Computed values

SOGGA gives Ta2Ge [I4/mmm] a density of states within about 0.2 eV of the Fermi level of 0.484 states/eV per atom and a mean Fermi velocity of 5.427 10⁵ m/s.
SevenNet-l3i5 (machine-learned potential) predicts that Ta4TiN5 [P-6m2] has an elastic constant C44 of 155.8 GPa, a Poisson's ratio (Hill average) of 0.259, a longitudinal speed of sound in a polycrystal of 6.551 km/s, a transverse speed of sound in a polycrystal of 3.738 km/s and an elastic Debye temperature of 560.0 K.
HSE06+BSE predicts that AlSiO3 [P-31m] has a binding energy of the lowest direct exciton of 1.497 eV, an energy of the lowest bright exciton of 5.699 eV and a refractive index at 589 nm with excitons of 1.748.
PBEsol gives FeSi-type ruthenium monosilicide (+1% uniaxial strain along [110]) a lowest optical phonon at the zone centre (negative if imaginary) of 162.7 cm⁻¹.
PBEsol+DMFT predicts that Li2TiI6 [R-3] has a largest lasting moment of a d shell in the paramagnet of 0.000 μB and a largest instantaneous moment of a d shell of 1.381 μB.
PBEsol gives ordered NaZnGe0.5Sn0.5 [P-6m2] a volume of 20.5 Å³ per atom.
HSE06 gives ordered Mg0.2Zn0.8S0.2Se0.8 [I-4m2] (-1% uniaxial strain along [001]) (remark: without LO-TO splitting) a highest zone-center phonon frequency of 344 cm⁻¹.
vdW-DF2 gives Y2ScCu3O6 [C2/m] (remark: doubtful: it includes the strain energy of another functional's geometry) a formation energy of -2.70 eV per atom.
LDA predicts that Ga2Al2P3Bi [P3m1] has a formation energy of -0.32 eV per atom.
RS-DDH gives CsRbSe [F-43m] (on the lattice of CsRbTe) a calculated smallest direct gap of 3.400 eV.
r2SCAN gives HfW [Fd-3m] a lowest optical phonon at the zone centre (negative if imaginary) of 109.7 cm⁻¹.
HSE06 predicts that ordered CsK0.5Rb0.5AuP [Pm] has a volume of 33.1 Å³ per atom.
PBEsol predicts that GaAlPAs [R3m] (-3% uniaxial strain along [0001]) has a calculated band gap of 0.88 eV.
r2SCAN gives RuNi3Si8 [Pm-3m] (+0.8% biaxial strain in the (001) plane) a volume of 13.5 Å³ per atom.
r2SCAN gives ordered Al0.5In0.25Ga0.25P0.25Sb0.75 [Amm2] (remark: without LO-TO splitting) a highest zone-center phonon frequency of 356 cm⁻¹.
MACE-MPA-0 (machine-learned potential) predicts that Na2AgAuSe2 [P-6m2] has a volume of 24.3 Å³ per atom.
AM05 predicts that W2RuNi [Pmm2] (+2% uniaxial strain along [001]) has a calculated band gap of 0.00 eV.
r2SCAN gives Ti2ZrC3 [Immm] a calculated band gap of 0.00 eV.
vdW-DF3-opt1 gives PdCu2Ag [P4/mmm] (on the lattice of PdCu2In) a calculated band gap of 0.00 eV.
MACE-MPA-0 (machine-learned potential) predicts that La6As2SbBiP2 [C2/m] has a transverse speed of sound in a polycrystal of 2.502 km/s and an elastic Debye temperature of 262.1 K.
HSE06 gives InGa4SbP4 [Cm] a volume of 22.9 Å³ per atom.
HISS predicts that K [Im-3m] (+2% biaxial strain in the (001) plane) has a density of states within about 0.2 eV of the Fermi level of 0.674 states/eV per atom and a mean Fermi velocity of 9.401 10⁵ m/s.
LDA gives full-Heusler Co2FeSi (+2.25% biaxial strain in the (001) plane) a density of states within about 0.2 eV of the Fermi level of 1.345 states/eV per atom, a mean Fermi velocity of 2.009 10⁵ m/s, a spin polarisation near the Fermi level of -65.89 %, a largest spin moment on one atom of 2.464 μB, an energy relative to the unstrained cell of 4.014 meV/atom and a mean in-plane stress, positive in tension of 3.661 GPa. As measured, unstrained Co2FeSi (L2_1 full Heusler, Fm-3m) has an ordered moment of 2.6 μB (for Fe, 300 K, XMCD at L2).
HSE06+BSE predicts that SiSSe [Ima2] has a binding energy of the lowest direct exciton of 1.074 eV and a refractive index at 589 nm with excitons of 2.241.
HISS predicts that LuCo2Ge2 [I4/mmm] (+3% uniaxial strain along [001], other dimensions held) has a density of states within about 0.2 eV of the Fermi level of 0.201 states/eV per atom, an energy relative to the unstrained cell of 10.88 meV/atom and a uniaxial stress, positive in tension of 7.470 GPa.
PBEsol gives Ti3C2 [P-3m1] a density of states within about 0.2 eV of the Fermi level of 0.607 states/eV per atom.
PET-OMAD-S (machine-learned potential) gives WRh2Al [P4/mmm] a lowest optical phonon at the zone centre (negative if imaginary) of 131.1 cm⁻¹.
PBEsol predicts that W2MoPd [P4/mmm] has a bulk modulus of 283 GPa.
r2SCAN+D3(BJ) gives tetragonal scheelite bismuth vanadium tetraoxide (+1% uniaxial strain along [001]) a volume of 12.6 Å³ per atom. Experiment gives unstrained BiVO4 (Pbcn) a volume of 13.46 Å³/atom (diffraction).
PBEsol gives MgBeGe2As4 [I-4] a mean electron effective mass of 0.19 electron masses.
r2SCAN+D3(BJ)-ATM+SOC gives ZnTeO4 [P2/c] (+2.4% biaxial strain in the (010) plane) a volume of 11.4 Å³ per atom.
SevenNet-0 (machine-learned potential) gives V4ZnC2Sb [P-6m2] a volume of 12.7 Å³ per atom.